WMoRuCo5 [C2]
functional: HSE
average volume per atom: 12 Å^3/atom

Sn2Zr2S7Se [P3m1]
functional: r²SCAN+D3(BJ)
average volume per atom: 23 Å^3/atom

intermetallic Sc$_{3}$NiCu$_{2}$Al$_{3}$ [P$\bar{6}$2m]
functional: r²SCAN
average volume per atom: 16 Å^3/atom

ZnIn$_{2}$Se$_{4}$ (zinc indium selenide) [R3m]
functional: r²SCAN+D3(BJ)
average volume per atom: 26 Å^3/atom
measured: ZnIn2Se4 (I-4): volume 26.60 Å³/atom (diffraction)

SnGeSeTe [Pmmm], at 4 GPa
functional: r²SCAN-L
average volume per atom: 26 Å^3/atom

C$_{3}$H$_{9}$ClSi [P2$_{1}$/m]
functional: r²SCAN+D3(BJ)
average volume per atom: 11 Å^3/atom
measured: volume 11.72 Å³/atom (157 K, diffraction)

Cd6S2SeTe3 [P3m1], -2.4% biaxial strain in the (10-10) plane
functional: Stillinger-Weber (force field)
average volume per atom: 29 Å^3/atom

K$_{2}$CrCl$_{2}$Br$_{2}$ [I4/mmm]
functional: GGA-PBEsol
average volume per atom: 28 Å^3/atom

strontium niobium fluoride SrNbF$_{6}$ [Fm$\bar{3}$m]
functional: r²SCAN
average volume per atom: 21 Å^3/atom

ordered Ga$_{0.25}$Al$_{0.75}$P [Amm2]
functional: HSE
average volume per atom: 20 Å^3/atom

L12 TiPd$_{3}$
functional: GGA-PBEsol
average volume per atom: 14 Å^3/atom
measured: volume 13.94 Å³/atom (diffraction)

sodium uranium oxide NaUO$_{4}$ [R$\bar{3}$m], +1.2% biaxial strain in the (0001) plane
functional: rVV10+SOC
average volume per atom: 14 Å^3/atom
measured: unstrained NaUO4 (R-3m): volume 13.28 Å³/atom (diffraction)